DFT results

Task: estimate the MACE-MPA-0 (machine-learned potential) result for cubic BaSnO3 (started as Amm2).
Answer: energy relative to the Pm-3m structure 0.00 meV/atom

Q: What does PET-OMat-S (machine-learned potential) give for In2NSb in R3m, rhombohedral (-0.75% uniaxial strain along [11-20])?
A: The energy relative to the unstrained cell is 0.033 meV/atom and the uniaxial stress, positive in tension is -0.078 GPa.

Task: estimate the DFT (PBE) result for Cu2O in Pn-3m, cubic (+1.5% uniaxial strain along [111]).
Answer: energy relative to the unstrained cell -0.119 meV/atom and uniaxial stress, positive in tension -0.096 GPa

Q: What does DFT (PBE) give for CoPtPdNi in Pm, monoclinic (-0.5% biaxial strain in the (001) plane)?
A: The density of states within about 0.2 eV of the Fermi level is 1.216 states/eV per atom, the spin polarisation near the Fermi level is -66.84 % and the largest spin moment on one atom is 1.904 μB.

Task: estimate the r2SCAN meta-GGA result for ordered Ga0.5Al0.5P0.5Sb0.5 in Pmm2, orthorhombic (-2% biaxial strain in the (010) plane) (remark: without LO-TO splitting).
Answer: highest zone-center phonon frequency 405 cm-1

Q: What does DFT (PBEsol) give for AgCuSe in P4/nmm, tetragonal (+0.5% uniaxial strain along [110])?
A: The volume is 16.9 Å³/atom.
When unstrained AgCuSe (Pmmn) is measured, the volume is 17.57 Å³/atom (diffraction).

Task: estimate the DFT-LDA result for ZnGeO2 in P4/nmm, tetragonal.
Answer: lowest optical phonon at the zone centre (negative if imaginary) -90.24 cm⁻¹

Task: estimate the DFT (PBEsol) result for Cu2CoMnO4 in I-4m2, tetragonal (-1% biaxial strain in the (001) plane).
Answer: lattice constant a 4.018 Å, lattice constant c 9.234 Å, density 6.795 g/cm³, mean distance to the nearest neighbour 1.980 Å, shortest distance from Co to its first shell of neighbours 1.937 Å and longest distance from Co to its first shell of neighbours 2.035 Å

Task: estimate the r2SCAN meta-GGA result for BaCa2Ti3O9 in Cmmm, orthorhombic (on the lattice of BaSr2Ti3O9).
Answer: mean electron effective mass 0.63 m_e

Q: What does BLYP+D3 give for ZnTe in F-43m, cubic (-1.2% biaxial strain in the (001) plane)?
A: The lowest optical phonon at the zone centre (negative if imaginary) is 182.2 cm⁻¹.

Q: What does DFT (PBE) give for MoNbAl4 in P2, monoclinic?
A: The density of states within about 0.4 eV of the Fermi level is 0.765 states/eV per atom.

Q: What does PW91 give for RhPt in P4/mmm?
A: The calculated band gap is 0.00 eV.

Q: What does rev-vdW-DF2 give for ordered Sn0.25Ge0.75Se0.5S0.5 in Pm, monoclinic (-1.5% biaxial strain in the (001) plane)?
A: The calculated smallest direct gap is 0.893 eV.

Q: What does DFT (PBEsol) give for rock-salt InAs in Fm-3m?
A: The lattice constant a is 5.653 Å, the density is 6.975 g/cm³ and the mean distance to the nearest neighbour is 2.827 Å.
Experiment gives InAs (F-43m) a density of 5.66 g/cm³ (given as specific gravity).

Q: What does DFT (PBE) give for TaV2MoO6 in R3, rhombohedral?
A: The net magnetic moment is 0.31 μB/atom.

Task: estimate the GLLB-SC result for SrZnTe2 in P3m1, trigonal (at 0.5 GPa).
Answer: mean electron effective mass 0.13 m_e

Task: estimate the PBE+D3(BJ) result for HfSn3Se8 in P-3m1 (-3.6% biaxial strain in the (0001) plane, other dimensions held).
Answer: mean distance to the nearest neighbour 2.664 Å, shortest distance from Sn to its first shell of neighbours 2.671 Å and longest distance from Sn to its first shell of neighbours 2.707 Å

Task: estimate the MACE-MPA-0 (machine-learned potential) result for MnFePtNi in P4mm, tetragonal.
Answer: formation energy -0.14 eV/atom

Q: What does DFT (PBEsol) give for theta-TaN?
A: The density of states within about 0.2 eV of the Fermi level is 0.035 states/eV per atom.

Q: What does DFT (PBEsol) give for Cd2ZnTe3 in Imm2?
A: The lattice constant a is 4.476 Å, the lattice constant b is 13.46 Å, the lattice constant c is 6.364 Å, the density is 5.832 g/cm³, the mean distance to the nearest neighbour is 2.690 Å and the shortest distance from Zn to its first shell of neighbours is 2.627 Å.

Q: What does PBE+D3 give for ordered InAl0.5Ga0.5O3 in R3, rhombohedral?
A: The calculated band gap is 1.90 eV.

Task: estimate the MACE-MPA-0 (machine-learned potential) result for Ca2TiSnO6 in P4/mmm, tetragonal.
Answer: volume 12.6 Å³/atom

Task: estimate the PET-OMAD-S (machine-learned potential) result for ordered In0.5Al0.5P0.25Sb0.75 in P3m1, trigonal.
Answer: elastic constant C44 21.65 GPa

Q: What does PW91 give for Rb2LiInCl6 in P4/mmm, tetragonal (on the lattice of Cs2LiInCl6)?
A: The calculated smallest direct gap is 1.541 eV.

Task: estimate the PET-OMat-S (machine-learned potential) result for ordered Ga0.5Al1.5NP in Pm, monoclinic (remark: without LO-TO splitting).
Answer: highest zone-center phonon frequency 621 cm-1

Task: estimate the DFT (PBEsol) result for Mg2ZnO3 in I4/mmm (+1.6% biaxial strain in the (001) plane).
Answer: mean electron effective mass 0.28 m_e

Task: estimate the MACE-MPA-0 (machine-learned potential) result for CaPbTi2O6 in P4mm, tetragonal (at 2.5 GPa).
Answer: volume 12.3 Å³/atom

Task: estimate the PET-MAD-S 1.6 (machine-learned potential) result for Cd4SSeTe2 in Pm.
Answer: shear modulus (Hill average) 12.90 GPa and Young's modulus (Hill average) 35.25 GPa

Task: estimate the GLLB-SC result for PbZnSeTe in R3m, rhombohedral.
Answer: mean electron effective mass 0.45 m_e

Task: estimate the vdW-DF-C09 result for Ba2SrTi3O9 in Cmmm (remark: doubtful: it includes the strain energy of another functional's geometry).
Answer: formation energy -3.57 eV/atom

Task: estimate the DFT (PBEsol) result for ordered Sn0.375Si0.625 in P-43m, cubic (+2.4% uniaxial strain along [111], other dimensions held) (remark: without LO-TO splitting).
Answer: highest zone-center phonon frequency 414 cm-1

Q: What does DFT (PBEsol) give for Al2PSb in R3m (-1.6% biaxial strain in the (11-20) plane)?
A: The volume is 24.1 Å³/atom.